DFT results

- ZrNbO₄ (zirconium niobium oxide) (P-4m2, tetragonal), ε_biax = +0.75% in the (001) plane: r2SCAN meta-GGA computed energy band gap 0.00 eV
- AlB₃N₄ (Pm, monoclinic), uniaxial [100] strain of +1%: DFT-LDA computed lowest direct bandgap 3.462 eV
- Rb₂AgCrF₆ (rubidium silver chromium fluoride) (Fm-3m, cubic), uniaxial [110] strain of -3%: SevenNet-0 (machine-learned potential) average volume per atom 17.0 Å3/atom
- CaSrHf₂O₆ (calcium strontium hafnium oxide) (Amm2, orthorhombic): HSE06@PBE computed lowest direct bandgap 5.943 eV
- CdZnSSe (P3m1): DFT (PBEsol) lowest Γ-point phonon frequency excluding acoustic modes (imaginary reported as negative) 44.84 cm-1
- rock-salt thallium bromide (Fm-3m, cubic): AM05 average volume per atom 37.0 Å3/atom [observed: TlBr (Pm-3m): volume 31.52 Å³/atom (diffraction)]
- WTiS₂Te₂ (P-6m2, hexagonal): PBE+D3(BJ) ΔEf -0.68 eV/atom
- Ba₂PbSnO₆ (barium lead tin oxide) (P4/mmm, tetragonal), uniaxial [110] strain of +1%: r2SCAN meta-GGA average volume per atom 15.1 Å3/atom
- InNbC₂ (indium niobium carbide) (P6₃mc, hexagonal): MACE-MPA-0+D3(BJ) (machine-learned potential) single-crystal elastic constant C44 25.99 GPa, Poisson's ratio (Hill) 0.354, speed of sound (longitudinal, polycrystalline) 5.128 km/s, shear sound speed (polycrystalline) 2.437 km/s, Debye temperature derived from elastic moduli 328.0 K
- Ti₃Ta₃C₄N₂ (P4mm, tetragonal): DFT (PBEsol) DOS near EF (about ±0.4 eV) 0.358 states/eV per atom
- Tl₂CoP₂O₇ (P-42₁m, tetragonal): PBE+U magnetic moment 0.00 μB/atom
- Au2AgCu (Fm-3m): EAM (force field) (remark: without LO-TO splitting) highest Γ-point phonon frequency 153 cm-1
- In₃Al₂N₅ (indium aluminum nitride) (Imm2, orthorhombic): DFT (PBE) (remark: doubtful: it includes the strain energy of another functional's geometry) ΔEf -0.42 eV/atom
- cubic potassium niobate, ε_biax = +1.5% in the (001) plane: DFT (PBEsol) total energy per atom referenced to zero strain 7.470 meV/atom, average in-plane normal stress (+ tensile, − compressive) 6.419 GPa
- Na₅Cl₄Br (R-3m, rhombohedral), ε_biax = +1.2% in the (0001) plane: DFT (PBEsol) effective mass of electrons 0.37 m0
- TiWO₅ (titanium tungsten oxide) (Pm, monoclinic): MACE-MPA-0 (machine-learned potential) average volume per atom 12.5 Å3/atom
- In₂Ag₄Cl₅Br (P3m1, trigonal): DFT (PBE) harmonic mean of the directional hole effective masses 1.076 m0
- BaMgSTe (R3m, rhombohedral): HSE06 hybrid DFT computed lowest direct bandgap 2.543 eV
- PtRuNi₂Si₄ (platinum ruthenium nickel silicide) (Pm, monoclinic): DFT (PBEsol) (remark: doubtful: it includes the strain energy of another functional's geometry) ΔEf -0.62 eV/atom
- Ba₂MnVO₆ (barium manganese vanadium oxide) (Pmm2, orthorhombic), ε_biax = -1.5% in the (001) plane: DFT (PBEsol) largest Mn–ligand distance in the first coordination shell 2.041 Å, out-of-plane strain normal to (001) 1.167 %
- WMoO6 (P21), -3% biaxial strain in the (001) plane: HSE06@PBE computed lowest direct bandgap 3.240 eV
- ZrTiO4 (Pmn21), +1% uniaxial strain along [100]: DFT (PBE) lattice constant a 3.969 Å, cell parameter along the b axis 6.294 Å, cell parameter along the c axis 9.281 Å, density ρ 2.909 g/cc, average nearest-neighbor distance ⟨dNN⟩ 1.899 Å, smallest first-neighbour distance of zirconium 1.978 Å [observed: unstrained ZrTiO4 (orthorhombic, Pbcn): density 5.15 g/cm³ (theoretical density from unit cell)]
- In₂PAs (Pm, monoclinic), ordered Pm structure with 56% unlike-atom pairs: PBE+D3(BJ) (remark: doubtful: it includes the strain energy of another functional's geometry) ΔEf -0.16 eV/atom
- SnSi₄ (tin silicide) (R3m, rhombohedral), ε_biax = -1.2% in the (0001) plane: SevenNet-0 (machine-learned potential) average volume per atom 22.5 Å3/atom